Calculated properties

We ran r2SCANh on YSc₇In₂₄S₄₈ (yttrium scandium indium sulfide) (#146) and found that its calculated energy gap is 2.46 eV.

We ran r2SCAN on Al₇BN₈ (#8) and found that its magnetic moment is 0.00 Bohr magnetons per atom.

We ran the study of doping limits (r2SCAN, against HSE06's band edges) on Al₁₇O₂₁N₃ (#1) and found that its n-type doping limit below the CBM is 1.50 eV and its EF − EV at the p-type doping limit is 3.18 eV.

When zincblende PbTe is calculated with HSEsol, the ΔEf is -0.15 eV per atom. As measured, PbTe (Fm-3m) has a formation enthalpy of -70.6 kJ/mol (at 298 K).

When a sodium interstitial defect in Ca₅Ga₆O₁₄ (calcium gallium oxide) (#36) is calculated with the study of a defect (r2SCAN, against HSE06's band edges), the defect formation energy (DFE) with EF at the center of the band gap, under defect-favoring growth conditions is -0.16 eV and the ΔEf of the interstitial (EF at mid-gap, μ of the pure element) is -1.13 eV.

When 3R-MoS₂ (#160) is calculated with r2SCAN+D4, the density ρ is 4.89 g cm⁻³ and the E_hull (compound itself excluded from the hull) is -255 meV per atom. In the lab, it shows a density of 5.0098 g/cm³ (3R, single crystal).

We ran r2SCAN on Sc₄GeSe₃ (#13) and found that its shear modulus G is 54 GPa and its Young's modulus is 133 GPa.

When MnGe3S8F48 (C2/m) is calculated with r2SCAN+rVV10, the cell volume per atom is 13.8 Å3/atom.

We ran r2SCAN on Ru5Rh7 (Cmmm) and found that its density ρ is 12.45 g cm⁻³, its E_hull (compound itself excluded from the hull) is 37 meV per atom, its atomization energy per atom is 5.77 eV per atom and its density of states at the Fermi energy is 0.91 per eV per atom.

We ran r2SCANh on Mg₁₅NiS₁₆ (magnesium nickel sulfide) (#139) (ISPIN = 1) and found that its density ρ is 2.79 g cm⁻³.

We ran HSE06+D3 on InSiTe3 (R-3) and found that its cell volume per atom is 28.9 Å3/atom.

When LaSiTe₃ (#148) is calculated with r2SCAN+rVV10, the cell volume per atom is 36.1 Å3/atom.